At the Boltzmann equation in r2SCAN, with As's mass set to 50.9 level, NaMg4(AsO4)3 [I-42d] (temperature: 300, mass of: As, mass: 50.9) shows a wave-like tunneling fraction of the lattice thermal conductivity at room temperature from the Boltzmann transport equation in r2SCAN with the mass of one element altered of 12 %, a four-phonon contribution to the total scattering rate of heat-carrying phonons at room temperature with one element's mass modified (BTE, r2SCAN) of 6 % and a phonon mean free path at 50% cumulative lattice thermal conductivity at room temperature (BTE, r2SCAN, one element's mass changed) of 44.6 nm.
According to DFT (PBEsol), LiPd₂Cu [R3̄m, #166] has a magnetic moment of 0.00 μB/atom.
According to DFT (r2SCAN), LiMgZnGa [F4̄3m, #216] has a ΔH_f of -0.18 eV/atom.
According to r2SCAN+rVV10, LaBi₃S₆ [P2₁/c, #14] has a density of 6.38 g/cc, a formation energy with respect to competing phases of 13 meV/atom and a cohesive energy per atom of 4.00 eV/atom.
According to DFT (r2SCAN), NaCl-type GaTe has an average volume per atom of 25.1 A^3/atom. In experiments on GaTe (C2/m), the volume is 29.94 Å³/atom (diffraction).
According to r2SCAN, from the optical spectrum, RuZnSn₄ [I4/mcm, #140] has a conduction-electron plasma energy of 2.24 eV.
At the DFT (r2SCAN) level, Rb₁₄S [R3̄, #148] shows an average volume per atom of 86.8 A^3/atom.
At the DFT (r2SCAN) level, filled skutterudite EuRu₄P₁₂ shows an average volume per atom of 15.4 A^3/atom.
According to DFT (r2SCAN), TmMgZn₄ [F4̄3m, #216] has an average volume per atom of 17.1 A^3/atom.
According to DFT (PBE), CsMo3S3 [P63/m] has a calculated bandgap of 0.00 eV.
At the r2SCAN, at 300 K with vibrations level, ordered Hf₀.₅Ti₀.₅Re [Fm3̄m, #225] shows a r2SCAN volume at room temperature including vibrational effects of 16.26 A^3/atom.
At the DFT (r2SCAN) level, NiAs-type CoAs shows a density of 8.27 g/cc, a formation energy with respect to competing phases of 45 meV/atom, a cohesive energy per atom of 3.96 eV/atom and a DOS at E_F of 0.57 per eV per atom. Experimentally, CoAs (Pnma) has a density of 8.22 g/cm³ (300 K).
At the hybrid DFT (HSE06) level, delafossite AgRhO₂ [R3̄m, #166] shows a calculated E_g^dir of 2.45 eV.
According to DFT (r2SCAN), LiLa2SbO6 [R-3] has a ΔH_f of -2.85 eV/atom.
According to DFT (r2SCAN), Ni₃Be₂Si₄ [P3̄m1, #164] has a minimum plasma frequency over polarization directions of 6.53 eV, a solar absorptance of a flat surface of 28 %, a plasmonic figure of merit −ε′/ε″ at 633 nm of 2.55, an optical reflectance for 633 nm light of 79 %, a visible light transmittance of a film 10 nm thick of 65 % and a reflectance difference between polarizations at 633 nm of 3 points.
At the vdW-DF-cx level, K3OBr [Pm-3m] shows a ΔH_f of -1.41 eV/atom.